- HgMgSe2 (space group P63mc), Sb on the Se site (next to 1 Hg and 3 Mg), 1 in 16: DFT-r2SCAN lattice constant a 4.310 Å, lattice constant c 14.10 Å, mean distance from the doped site to its 4 nearest neighbours 2.746 Å, change in volume per atom 1.573 %
- In5NAs4 (space group Cm), neutral native In interstitial, 30-atom cell: DFT (LDA) density of states within about 0.4 eV of the Fermi level 0.121 states/eV per atom
- vanadium disulfide (space group P63/mmc), freestanding sheet, 2 layers: PBE+D3(BJ) cleavage energy 0.59 J/m²
- delafossite LaCuO2 (space group R-3m), (11-20) surface, 5.7 Å film: DFT-r2SCAN mean distance to the nearest neighbour 1.921 Å, distance between the film's outermost nuclei 3.639 Å, shortest distance between two atoms 1.787 Å
- ZrSe2 (space group P21/c), (100) surface, 12.8 Å film: DFT-HSE06 calculated band gap 0.96 eV; vs experimental value: bulk ZrSe2 (P-3m1): band gap 1.18 eV
- H4FeMnO4 (space group P2/m), freestanding sheet, 1 layer: rVV10 (remark: not the ground state) cleavage energy 0.60 J/m²
- thortveitite-type scandium disilicate: TPSS calculated band gap 4.68 eV
- Ti3Co2PtGeSi2 (space group Amm2): WC (remark: doubtful: it includes the strain energy of another functional's geometry) energy of mixing from Ti3Co3GeSi2 and Ti3Pt3GeSi2 in the P31m structure -0.538 meV/atom
- In2GaAlO6 (space group R3), neutral In vacancy (site 2 of 2), 40-atom cell: DFT-PBEsol net spin moment of the cell 3 μB, largest spin moment on one atom 0.265 μB
- fcc hafnium, neutral C at an interstitial site, 27-atom cell: DFT-PBE density of states within about 0.4 eV of the Fermi level 1.343 states/eV per atom
- BiSbSeTe2 (space group Pm): DFT-r2SCAN electron effective mass 0.17 electron masses
- tetrapalladium sulfide (100) (space group P-421c), 5.1 Å film: DFT-PBE surface energy 0.99 J/m²
- B2NP (space group Cm), C substituting for N (site 2 of 3), 1 in 6: LAK (remark: doubtful: it includes the strain energy of another functional's geometry) substitution energy 1.37 eV
- Hf2AuAl3 (space group R-3m), neutral Al on the Hf site, 24-atom cell, from the pure elements: PET-OMAD-S (machine-learned potential) formation energy 1.41 eV
- Cd2AsP3 (space group C2): DFT (LDA) (remark: doubtful) hole mass (harmonic mean over directions) 0.607 m_e
- thiospinel CuTi2S4, Cl on the S site, 12.5% Cl: DFT-PBEsol (remark: doubtful) density of states within about 0.4 eV of the Fermi level 0.612 states/eV per atom
- MnFeNi2 (space group P4/mmm), (110) surface, 7.4 Å film: SevenNet-0 (machine-learned potential) surface energy 1.58 J/m²
- Ti2ZnSn (space group Pmmm), (110) surface, 7.1 Å film: PET-OMAD-S (machine-learned potential) surface energy 1.32 J/m²
- Ti2AlN (space group Cmcm), neutral Al vacancy, under -0.5% of biaxial strain in the (10-10) plane (on the ordered crystal's own axes), 32-atom cell, from the pure elements: DFT-PBEsol formation energy 3.26 eV
- MoReS4 (space group C2/m), freestanding sheet, 2 layers: DFT (LDA) density of states within about 0.2 eV of the Fermi level 0.423 states/eV per atom
- ZrTiO4 (space group C2/m), (100) surface, 18.2 Å film: rigid-ion Morse (force field) surface energy 1.28 J/m²
- β-nickel monoaluminide (110), 10.2 Å film: PET-OMat-S (machine-learned potential) surface energy 1.57 J/m²
- layered lithium cobalt oxide (11-20), 5.7 Å film: DFT-PBEsol (remark: doubtful: it includes the strain energy of another functional's geometry) surface energy 2.24 J/m²
- LiAg2Cd (110) (space group Fm-3m), 4.7 Å film: PET-MAD-S 1.6 (machine-learned potential) surface energy 0.72 J/m²
- sodium lanthanum oxide (space group I41/amd), Mg on the Na site, 1 in 8: DFT-PBE calculated widest gap near the Fermi level 2.329 eV, calculated gap between filled and empty levels 0.000 eV
- TaPtSe4 (space group P-3m1): rev-vdW-DF2 lattice constant a 3.614 Å, lattice constant c 11.77 Å
- HfSiO4 (space group I41md): MACE-MPA-0 (machine-learned potential) formation energy -3.09 eV per atom; vs experimental value: HfSiO4 (hafnon (zircon structure), I41/amd): formation enthalpy -2050.6 kJ/mol (298 K, drop solution calorimetry)
- BaBi2O4, freestanding sheet: DFT-PBE formation energy -1.69 eV per atom
- TiSiGe (100) (space group Fdd2), 3.7 Å film: DFT-r2SCAN (remark: doubtful: it includes the strain energy of another functional's geometry) surface energy 1.64 J/m²
- Al4P3As (space group P-4m2), C on the P site (site 2 of 2), under +1.5% of biaxial strain in the (001) plane, 1 in 12: DFT-PBE lattice constant a 3.993 Å, lattice constant c 10.72 Å, mean distance from the doped site to its 4 nearest neighbours 2.036 Å, change in volume per atom -2.257 %
- In2AlAs2Sb (space group P3m1): PET-OMAD-S (machine-learned potential) (remark: without LO-TO splitting) highest zone-center phonon 312 cm⁻¹
- TiVCo2Si2 (010) (space group P21/m), 3.6 Å film: DFT-PBE surface energy 2.40 J/m²